Q: What does DFT-r2SCAN give for AuGe63 (No. 215)?
A: The crystallographic density Dx is 5.40 g/cc, the E_compound − E_competing phases is 19 meV per atom, the cohesive energy of the solid is 3.85 eV per atom and the Fermi-level density of states is 0.14 per eV per atom.

Task: estimate the the Wannier-Mott model (on r²SCAN's masses and permittivity) result for tetradymite-type Sb2Te2Se (R-3m) (remark: by the Wannier-Mott model).
Answer: theoretical Eb of the optical-gap exciton 0.00 eV

Q: What does DFT-r2SCAN give for 1T-NbS2?
A: The volume is 20 A^3/atom.

Task: estimate the DFT-r2SCAN result for Ta3Hf3N (No. 227).
Answer: elongation of the equilibrium crystal shape 1, flatness of the Wulff construction 1, percentage of total facet area from the dominant form in the equilibrium morphology 47 %, weighted surface energy of the Wulff shape 2.053 J/m², energy of formation of a 5 nm nanocrystal -0.222 eV per atom and Wulff shape sphericity Ψ 0.96

Q: What does DFT-r2SCAN give for Sc3MgN (Pm-3m)?
A: The ΔHf is -0.9 eV per atom.

Q: What does DFT-r2SCAN give for RuSn8Ga7F40 (No. 2)?
A: The crystallographic density Dx is 4.88 g/cc, the E_compound − E_competing phases is 52 meV per atom and the cohesive energy of the solid is 4.17 eV per atom.

Task: estimate the DFT-r2SCAN result for Ni2ZnB (C2/m).
Answer: volume 10 A^3/atom

Q: What does DFT-r2SCAN give for NiNdP2 (No. 62)?
A: The rigidity modulus is 53 GPa and the Young's modulus of elasticity is 137 GPa.

Q: What does DFT-r2SCAN give for TaLi2O3 (No. 71)?
A: The net magnetization is 0.0 Bohr magnetons per atom.

Task: estimate the DFT-r2SCAN result for CaNb4O11 (P6322).
Answer: theoretical Eg 3.2 eV

Q: What does DFT-HSE06 give for BaKPS4 (No. 62)?
A: The theoretical Eg (direct) is 3.31 eV.

Q: What does r²SCAN+rVV10 give for Na2ZnSnS4 (I-4)?
A: The crystallographic density Dx is 3.11 g/cc, the E_compound − E_competing phases is 48 meV per atom and the cohesive energy of the solid is 3.45 eV per atom.

Q: What does DFT-HSE06 give for K4Na2Si6O15 (C2/c)?
A: The theoretical Eg is 6.0 eV.

Q: What does DFT-r2SCAN give for Pd4Au3Al (C2/m)?
A: The ΔHf is -0.3 eV per atom.

Task: estimate the DFT-r2SCAN result for Si at infinite dilution in Zr2Hf2N3 (No. 12).
Answer: E_sol(Si) 1.18 eV, enthalpy of dissolution per Si atom at saturation 3.35 eV and ΔV per Si atom 14.2 Å3

Q: What does r²SCAN0 give for Ba15LuHf16O48 (Cm)?
A: The theoretical Eg is 0.0 eV.

Task: estimate the r²SCAN+U result for a neutral V_Cr center in CrAsO4 (No. 109) (Cr-rich chemical potentials).
Answer: defect formation energy 8.7 eV

Task: estimate the DFT-r2SCAN result for Hf2CaSrO6 (No. 44).
Answer: rigidity modulus 92 GPa and Young's modulus of elasticity 234 GPa

Task: estimate the G0W0 from r²SCAN, before the exciton result for KGe3AsP2 (No. 26).
Answer: theoretical Eg (G0W0, no excitonic correction) 1.88 eV

Q: What does DFT-HSE06 give for 2H delafossite AlCuO2?
A: The volume is 10 A^3/atom.
Experimentally, AlCuO2 (P63/mmc) has a volume of 9.99 Å³/atom (diffraction).

Task: estimate the DFT-r2SCAN result for Ir at infinite dilution in C49 ZrSi2.
Answer: E_sol(Ir) -0.03 eV, enthalpy of dissolution per Ir atom at saturation 1.72 eV and ΔV per Ir atom 1.4 Å3

Q: What does DFT-r2SCAN give for VTi3C4 (No. 166)?
A: The ΔHf is -0.9 eV per atom.

Q: What does r²SCAN, harmonic give for BaGeN2 (No. 61)?
A: The lowest Γ-point optical phonon frequency (r2SCAN, negative if imaginary) is 36 cm⁻¹, the highest optical phonon frequency at the Gamma point calculated with r2SCAN without LO/TO splitting is 817 cm⁻¹, the r2SCAN frequency of the softest cell-doubling mode (imaginary shown as negative) is 31 cm⁻¹, the softest unstable phonon frequency calculated with the r2SCAN functional (negative, or 0 if there is none) is 0 cm⁻¹, the highest frequency in the r²SCAN phonon dispersion is 817 cm⁻¹ and the r2SCAN phonon frequency averaged over all modes is 326 cm⁻¹.

Task: estimate the DFT-r2SCAN result for the (111) surface of PtIn6Ga2O8 (Fm-3m).
Answer: γ_surf 0.7 J/m²

Q: What does DFT-r2SCAN give for a neutral V_Cd center in ZnCdSi2As4 (No. 82) (Cd-rich chemical potentials)?
A: The defect formation energy is 2.5 eV.

Task: estimate the r²SCAN+rVV10 result for a (010)-oriented surface of GeC6P2H18Cl4 (No. 14).
Answer: γ_surf 0.2 J/m²

Q: What does DFT-HSE06 give for TaGaO3 (No. 12)?
A: The theoretical Eg is 3.1 eV.

Q: What does DFT-r2SCAN give for Ta2Si (No. 70)?
A: The volume is 16 A^3/atom.

Q: What does r²SCAN+rVV10 give for GaAg4 (No. 87)?
A: The rigidity modulus is 21 GPa and the Young's modulus of elasticity is 60 GPa.

Q: What does DFT-HSE06 give for SrCaPb (Pnma)?
A: The theoretical Eg is 0.7 eV.

Q: What does DFT-r2SCAN give for Ni5BaGe3 (No. 63)?
A: The incompressibility is 122 GPa.

Q: What does DFT-r2SCAN give for Fe2Mn4Li3O12 (No. 2)?
A: The ΔHf is -2.0 eV per atom.